Computed values

manganese(II) oxide [R3̄m, No. 166], -2.4% (0001) biaxial strain by PBEsol (remark: doubtful) -> strain perpendicular to the (0001) plane 2.833 %
ZrAu4 [I4/m], +1% biaxial strain in the (001) plane by r2SCAN+SOC -> mean atomic volume 18 Å³/atom
PdPtCoTe6 [P312] by MS-B86bl -> density of states N(E) averaged over approximately E_F ± 0.2 eV 0.313 states/eV per atom
Ca₅B₃O₉F [Cm, No. 8] by PBEsol -> median of the optical transition energies 10.14 eV
ScAsTe [P4/nmm, No. 129] by LDA -> elastic tensor component C33 131.7 GPa, elastic tensor component C44 37.91 GPa, Hill-averaged Poisson ratio 0.268, v_L (polycrystal) 4.759 km s⁻¹, aggregate shear-wave velocity V_S 2.681 km s⁻¹, Debye temperature Θ_D from the average sound velocity 320.8 K
HfSn₄Se₁₀ [P3̄m1, No. 164], [11̄00] axis strained uniaxially by -4.5% by EV93 -> computed minimum direct energy gap 1.147 eV
YNi₂Al₃ [P6/mmm, No. 191] by PBE -> cell parameter a 9.014 Å, c 4.063 Å; vs experimental value: a = 9.02, c = 4.07 Å (HoNi2.6Ga2.4 type)
C8H10N14O4 [P-1] by rVV10 -> directional harmonic mean hole mass ⟨1/m_h*⟩⁻¹ 2.027 mₑ
alpha-nitrogen (N), [110] axis strained uniaxially by -3.6% by TASK (remark: doubtful) -> directional harmonic mean hole mass ⟨1/m_h*⟩⁻¹ 8.251 mₑ
PbSnCd₂Se₄ [R3m, No. 160] by GW (G0W0 from r2SCAN) -> computed electronic band gap 0.5 eV
cobalt monoboride [P6̄m2, No. 187], fixed RuB cell by WC -> computed electronic band gap 0.0 eV; vs experimental value: unstrained CoB (Pnma): band gap = 0 eV (a metal, no gap)
InAlPAs [P3m1, No. 156] by SCAN -> directional harmonic mean hole mass ⟨1/m_h*⟩⁻¹ 0.221 mₑ
NiOF3 [C2/m], -0.8% uniaxial strain along [010] by HSEsol (remark: doubtful: the run may have ended in a false, metastable or unconverged electronic or spin state) -> net magnetization 0.6 μ_B/atom
InScO3 [P63/mmc] by PBEsol -> mean atomic volume 13 Å³/atom
Fe₆GaCd [P4/mmm, No. 123], fixed Fe₆GaIn cell by BEEF-vdW -> density of states N(E) averaged over approximately E_F ± 0.2 eV 0.647 states/eV per atom, spin polarization near E_F -66.50 %, maximum local spin moment 2.601 Bohr magnetons
AgNiS₂ [P6₃/mmc, No. 194], +1.5% (0001) biaxial strain by r2SCAN -> strain perpendicular to the (0001) plane -0.636 %
ZnGa5 [Cmmm] by HSE06 (remark: doubtful: it includes the strain energy of another functional's geometry) -> E_f 0.1 eV per atom
wurtzite zinc selenide, [11̄00] axis strained uniaxially by -2.25% by HSE06 -> computed electronic band gap 2.3 eV; vs experimental value: unstrained ZnSe (wurtzite, P63mc): band gap = 2.8 eV (0 K, direct)
La₄IrO₇ [C2/m, No. 12] by SevenNet-0 (machine-learned potential) -> mean atomic volume 16 Å³/atom
Pd₅P [C2/m, No. 12], fixed Pd₅As cell by HSE06 (remark: doubtful: this method may have relaxed the cell to another structure than the given one) -> density of states N(E) averaged over approximately E_F ± 0.4 eV 0.344 states/eV per atom
ZrTeFI [R3m, No. 160] by rVV10 -> bulk modulus B 38 GPa
Ca₂Sn₃O₈ [C2/m, No. 12] by PBEsol -> G_H 48.17 GPa, polycrystalline Young's modulus (Hill) 126.9 GPa, Hill-averaged Poisson ratio 0.317, v_L (polycrystal) 5.886 km s⁻¹, aggregate shear-wave velocity V_S 3.045 km s⁻¹
SrCu₂O₃ [Pmmn, No. 59], +1.6% (010) biaxial strain by v2-sregTM -> density of states N(E) averaged over approximately E_F ± 0.4 eV 0.300 states/eV per atom
Fe [Fm-3m], +1.2% shear strain between [001] and [110] by r2SCAN-L -> net magnetization 1.0 μ_B/atom; vs experimental value: unstrained Fe (phase not stated): saturation moment per atom = 2.22 μB (bulk crystalline)
silicon diphosphide [Pa3̄, No. 205], fixed GeP₂ cell by r2SCAN -> density of states N(E) averaged over approximately E_F ± 0.4 eV 0.130 states/eV per atom, G_H 63.97 GPa, polycrystalline Young's modulus (Hill) 143.3 GPa, elastic tensor component C11 121.4 GPa, elastic tensor component C12 33.50 GPa, elastic tensor component C44 82.27 GPa
HfZr2Ru4Ge2Si2 [Immm], on the lattice of HfZr2Ni4Ge2Si2 by r2SCAN -> Debye temperature Θ_D from the average sound velocity 377.1 K
WCrSi₄C₆ [P3m1, No. 156], +0.8% (0001) biaxial strain by PBEsol -> mean atomic volume 11 Å³/atom
MgNi₂O₃ [Immm, No. 71] by vdW-DF-cx (remark: not the ground state) -> net magnetization 0.6 μ_B/atom
CoNiCu [I4mm, No. 107] by r2SCAN -> mean atomic volume 11 Å³/atom
CsCl-type TiRu, [111] axis strained uniaxially by -1.5% by TPSS -> mean atomic volume 14 Å³/atom; vs experimental value: unstrained TiRu (Pm-3m): volume = 14.42 Å³/atom (diffraction)
VW₃Se₅Te₃ [P3m1, No. 156] by optB88-vdW -> density of states N(E) averaged over approximately E_F ± 0.4 eV 0.545 states/eV per atom, spin polarization near E_F 7.65 %, maximum local spin moment 0.834 Bohr magnetons
FeIn2SnO6 [R-3], spins alternating (10-11) planes by r2SCAN -> mean atomic volume 13 Å³/atom